Simulation summary

Task: estimate the RPBE result for BaSi2 (barium disilicide) (P6/mmm) (remark: without LO-TO splitting).
Answer: top optical phonon 374 cm-1
When BaSi2 (orthorhombic, Pnma) is measured, the highest zone-centre phonon is 486 cm⁻¹ (film, Raman microscopy).

Task: estimate the HSE06 result for CrCaF4 (I4/mcm) (antiferromagnetic order between adjacent (101) planes).
Answer: calculated smallest direct gap 4.818 eV and largest spin moment on one atom 3.716 μB